Calculated properties

We ran HSE12 on Zr₃HfSi₈ [P1̄, triclinic] and found that its calculated band gap is 0.00 eV.
When Sn₃Ga₂Cd₂ [C2/c, monoclinic] (P1̄ atomic arrangement with 75% mixed pairs) is calculated with PBEsol+D3 (remark: doubtful: it includes the strain energy of another functional's geometry), the relative energy vs. the P1̄ ordering with 50% heteroatomic pairs is -7.205 meV/atom.
When LaAs₂O₄I [P4/mmm, tetragonal] is calculated with MACE-MPA-0 (machine-learned potential) (remark: without LO-TO splitting), the highest Γ-point phonon frequency is 452 1/cm.
We ran optB88-vdW on W₂TaZrC₄ [C2/m, monoclinic] and found that its volume per atom is 11.3 Å³ per atom.
We ran PBEsol on Ni₅Mn₂Fe₃ [P3m1, trigonal] (remark: doubtful) and found that its formation energy from the elements is 0.00 eV/atom.
We ran HSE12 on FeZr₂Hf₄As₂ [Amm2, orthorhombic] (-3% strain applied along the [010] axis) and found that its N(E) within ~0.2 eV of EF is 0.435 states/eV per atom, its E(ε) − E(0) is 11.11 meV/atom and its applied uniaxial stress (σ > 0 for tension) is -6.374 GPa.
When NiPdGe₂ [P4mm, tetragonal] (keeping the PdNiSi₂ lattice) is calculated with revTPSS, the N(E) within ~0.2 eV of EF is 0.284 states/eV per atom and the mean Fermi velocity ⟨vF⟩ is 6.675 10⁵ m/s.
When Sc6AsN5 [P31m] is calculated with SevenNet-l3i5 (machine-learned potential), the modulus of rigidity (Hill average) is 28.45 GPa, the Hill-averaged Young's modulus is 78.57 GPa, the C11 is 152.7 GPa, the C12 is 106.5 GPa, the C13 is 94.79 GPa and the C33 is 114.6 GPa.
We ran PET-OMat-S (machine-learned potential) on cadmium sulphide (CdS) [P6₃mc, hexagonal] and found that its volume per atom is 26.2 Å³ per atom. Measurements on CdS (F-43m) find a volume of 24.81 Å³/atom (diffraction).
We ran PET-OMat-S (machine-learned potential) on Au3NbS3Se [R3m] and found that its volume per atom is 27.4 Å³ per atom.
When AlRu₃U₂ [P6₃/mmc, hexagonal] is calculated with SevenNet-0 (machine-learned potential) (remark: doubtful: it relaxed to a cell whose proportions differ from the given one's by over 8%), the formation energy from the elements is -0.38 eV/atom.
We ran N12 on CuBa₂LiO₄ [P4/mmm, tetragonal] (remark: without LO-TO splitting) and found that its highest Γ-point phonon frequency is 527 1/cm.
When Au₃CuNi₂Pt₆Ir₄ [P1, triclinic] (pressurized to 1.5 GPa) is calculated with r²SCAN, the longest Pt–X distance (X = first-shell neighbor) is 2.957 Å and the (V − V0)/V0 is -0.599 %.
We ran HSE06 on cadmium tin phosphide (CdSnP₂) [Pmn2₁, orthorhombic] (remark: doubtful: it includes the strain energy of another functional's geometry) and found that its total energy with respect to the I4̄2d-ordered phase is 66.26 meV/atom.
We ran PBEsol on Cu₂VGe [I4/mmm, tetragonal] (-2% strain applied along the [110] axis) and found that its N(E) within ~0.2 eV of EF is 0.865 states/eV per atom, its mean Fermi velocity ⟨vF⟩ is 3.194 10⁵ m/s, its E(ε) − E(0) is 4.657 meV/atom and its applied uniaxial stress (σ > 0 for tension) is -5.853 GPa.
We ran PBEsol+DMFT on Cr₂Hf₃C₂N₃ [I4mm, tetragonal] and found that its largest screened d-shell local moment in the paramagnetic phase is 2.989 μ_B and its max. d-shell μ_inst is 3.201 μ_B.
When Ni₇Co [Fm3̄m, cubic] is calculated with MEAM (force field), the minimum optical phonon frequency ω_min at the Γ point (imaginary modes negative) is 164.2 1/cm.
When RuFeN₄ [P2₁2₁2, orthorhombic] is calculated with PBEsol, the N(E) within ~0.4 eV of EF is 0.710 states/eV per atom.
We ran PBEsol on Ca3LaNP2 [Immm] (remark: doubtful) and found that its reciprocal of the direction-averaged inverse hole effective mass is 0.476 m0.
When Al3N2As [I-4m2] (+1.5% biaxial strain in the (001) plane) is calculated with r²SCAN, the unit-cell parameter a is 3.485 Å, the c-axis lattice parameter is 13.60 Å, the volumetric mass density is 3.697 g/cm³, the mean nearest-neighbour (NN) spacing is 2.028 Å, the shortest As nearest-neighbour distance is 2.345 Å and the longest As–X distance (X = first-shell neighbor) is 2.345 Å.
We ran HSE12s on Pb₂SrTe₃ [P3̄m1, trigonal] (keeping the SrCa₂Te₃ lattice) and found that its calculated direct gap Eg,dir is 1.596 eV and its median of the optical transition energies is 3.376 eV.
We ran GFN1-xTB (tight binding) on Mg₂Pb₅Se₂Te₅ [R3m, rhombohedral] and found that its volume per atom is 26.4 Å³ per atom.
We ran r²SCAN+rVV10 on Al₃Au₅ [Cmmm, orthorhombic] and found that its N(E) within ~0.2 eV of EF is 0.219 states/eV per atom.
We ran HSE06+D3 on PtZr₂S₆ [P3̄1m, trigonal] ((0001) in-plane biaxial strain of +1%) and found that its calculated direct gap Eg,dir is 2.292 eV, its median of the optical transition energies is 4.950 eV, its E(ε) − E(0) is 1.607 meV/atom and its ⟨σ∥⟩ (tension positive) is 1.223 GPa.
We ran LDA on PtFe₂Mn [I4̄m2, tetragonal] (remark: not the ground state; doubtful) and found that its local orbital moment on the most magnetic species is 0.065 μ_B.
When TiZrHf₆N₂ [P4/mmm, tetragonal] (P4/mmm atomic arrangement with 33% mixed pairs) is calculated with SG4, the N(E) within ~0.4 eV of EF is 0.886 states/eV per atom.
When Bi₂Lu₂Cs₂S [I4/mmm, tetragonal] is calculated with PBEsol, the volume per atom is 36.4 Å³ per atom.
We ran r²SCAN on D03 SnCu₃ (pressurized to 12 GPa) and found that its volume per atom is 13.0 Å³ per atom. In experiments on SnCu3 (Cmcm) at ambient pressure, the volume is 14.29 Å³/atom (293 K, diffraction).
We ran r²SCAN on CdBa₂Se₂F₂ [P4̄m2, tetragonal] and found that its median of the optical transition energies is 6.063 eV.
When ZrHf₃O₈ [P4̄m2, tetragonal] (-3% biaxial strain in (001), no Poisson relaxation) is calculated with r²SCAN, the calculated direct gap Eg,dir is 5.155 eV.
When SnZrHfTe₆ [P3m1, trigonal] is calculated with r²SCAN-L, the N(E) within ~0.2 eV of EF is 0.218 states/eV per atom.
When SrCaRu2O6 [P4/mmm] is calculated with SevenNet-0 (machine-learned potential), the minimum optical phonon frequency ω_min at the Γ point (imaginary modes negative) is -214.0 1/cm.